As measured, TaFe2 (P63/mmc) has a formation enthalpy of -57.8 kJ/mol. TaFe2 (space group P63/mmc) was studied in r2SCAN, where its formation enthalpy equals -0.1 eV atom⁻¹.
Within r²SCAN+U, KNaMnO2 (space group C2/m) is found to have a formation enthalpy of -1.7 eV atom⁻¹.
Within r²SCAN+rVV10, MgAg3Sn (space group Cmcm) is found to have a formation enthalpy of -0.1 eV atom⁻¹.
Within r2SCAN, Y2Sc2Hg2O (space group I4/mmm) is found to have a formation enthalpy of -1.3 eV atom⁻¹.
Within r2SCAN, Ca3Zn (space group Cmcm) is found to have a formation enthalpy of -0.1 eV atom⁻¹.
Cu2MgSnTe4 (space group I-42m) was studied in r²SCANh, where its formation enthalpy equals -0.4 eV atom⁻¹.
Within r2SCAN, Ti3CrAl2 (space group P-3m1) (no spin) is found to have a formation enthalpy of -0.3 eV atom⁻¹.
Experiment gives GdFeO3 (Pnma) a formation enthalpy of -1370 kJ/mol (compiled experimental thermochemistry). GdFeO3 (space group Pnma) was studied in r²SCAN+U, where its formation enthalpy equals -2.8 eV atom⁻¹.
calcite-type VBO3 (space group R-3c) was studied in r²SCAN+U, where its formation enthalpy equals -2.6 eV atom⁻¹.
Ca3Nb2O8 (space group Cmce) was studied in HSE06, where its formation enthalpy equals -3.0 eV atom⁻¹.
TiCoGa (space group P-62m) was studied in r2SCAN, where its formation enthalpy equals -0.5 eV atom⁻¹.
K3LiIrO4 (space group C2/c) was studied in r2SCAN, where its formation enthalpy equals -1.5 eV atom⁻¹.
Within r2SCAN, Lu2TiO5 (space group Ama2) is found to have a formation enthalpy of -3.6 eV atom⁻¹.
Within r²SCAN+rVV10, Pr2TeS (space group R3m) is found to have a formation enthalpy of -2.0 eV atom⁻¹.
CaV3O8 (space group C2/m) was studied in r²SCAN+U, where its formation enthalpy equals -2.6 eV atom⁻¹.
Within r²SCANh, Sr2GaGeP (space group P21/m) is found to have a formation enthalpy of -0.9 eV atom⁻¹.
Within r²SCAN+rVV10, AsPO5 (space group P212121) is found to have a formation enthalpy of -1.8 eV atom⁻¹.
SrZr(BO3)2 (space group R-3) was studied in r2SCAN, where its formation enthalpy equals -3.2 eV atom⁻¹.
LiRhS2 (space group R-3m) was studied in r2SCAN, where its formation enthalpy equals -0.9 eV atom⁻¹.
BaSnS3 (space group Pnma) was studied in r²SCAN+rVV10, where its formation enthalpy equals -1.4 eV atom⁻¹.
In4SeS3 (space group Pmn21) was studied in r²SCAN+rVV10, where its formation enthalpy equals -0.6 eV atom⁻¹.
CuCrTiSe4 (space group Imma) was studied in r2SCAN, where its formation enthalpy equals -0.9 eV atom⁻¹.
Na2EuGeS4 (space group I-42m) was studied in r2SCAN, where its formation enthalpy equals -1.3 eV atom⁻¹.
ZrGeTe4 (space group Cmc21) was studied in optB86b-vdW, where its formation enthalpy equals -0.5 eV atom⁻¹.